First-principles data

With PBE, we obtain for a (10-10)-oriented surface of yttrium(III) fluoride (space group P-3m1) (6.8 Å film) a calculated smallest direct gap of 7.370 eV.
When Cd0.5Zn0.5S0.5Se0.5 (wurtzite, P63mc) is measured, the band gap is 2.43 eV (film, 300 K, optical transmission). With PBEsol, we obtain for a (11-20)-oriented surface of ZnCdSSe (space group P3m1) (8.2 Å film) a calculated smallest direct gap of 1.740 eV.
With HSE06@PBE, we obtain for vacancy-ordered double perovskite Cs2SnBr6 (space group Fm-3m) a calculated smallest direct gap of 2.470 eV.
With HSE06@PBE, we obtain for AlB₃N₂P₂ (space group Cm) a calculated smallest direct gap of 1.719 eV.
Experimentally, AlN (F-43m) has a smallest direct gap of 5.93 eV (film, spectroscopic ellipsometry). Calculations on the (11-20) surface of layered hexagonal AlN (space group P63/mmc) (5.0 Å film) with PBE yield a calculated smallest direct gap of 1.960 eV.
With PBEsol, we obtain for the (11-20) surface of Ag2LiCl2Br (space group P3m1) (7.7 Å film) a calculated smallest direct gap of 2.213 eV.
Calculations on a (010)-oriented surface of AuCoC₂Se₂ (space group Pc) (5.6 Å film) with HSE06 yield a calculated smallest direct gap of 0.999 eV.
Calculations on a (110) film of ThSiO4 (about 13 Å thick, with Se for the outermost O) with PBEsol yield a calculated smallest direct gap of 1.573 eV.
With HSEsol, we obtain for a (100)-oriented surface of GeSiN₂O (space group P2₁) (19.2 Å film) a calculated smallest direct gap of 4.641 eV.
Experimentally, bulk TiO2 (anatase, I41/amd) has a smallest direct gap of 3.98 eV (experiment quoted from earlier work). With PBEsol, we obtain for a (110)-oriented surface of bronze-phase titanium(IV) oxide (7.1 Å film) a calculated smallest direct gap of 2.965 eV.
With HSE06@PBE, we obtain for a (11-20)-oriented surface of zinc silicon nitride (space group R3m) (9.3 Å film) a calculated smallest direct gap of 2.478 eV.
In the lab, bulk GeO2 (rutile, P42/mnm) shows a band gap of 4.68 eV (10 K, optical absorption). Calculations on a (100)-oriented surface of alpha-PbO2-type germanium oxide (space group Pbcn) (6.6 Å film) with HSE06@PBE yield a calculated smallest direct gap of 3.630 eV.
Calculations on In3GaTeSe3 (space group Cm) with HSE06@PBE yield a calculated smallest direct gap of 0.848 eV.
In the lab, bulk LaCuOSe (P4/nmm) shows a band gap of 2.82 eV. Calculations on a (100)-oriented surface of lanthanum copper oxyselenide (space group P4/nmm) (6.0 Å film) with RPBE yield a calculated smallest direct gap of 1.296 eV.
Calculations on SnSiO₄ (space group I4₁/amd) with PBE yield a calculated smallest direct gap of 1.936 eV.
Measurements on PbI2 (R-3m) find a band gap of 2.8 eV (film, 2 layers, scanning tunnelling spectroscopy). Calculations on an ultrathin sheet of 6H-lead diiodide (2 layers) with GLLB-SC yield a calculated smallest direct gap of 4.065 eV.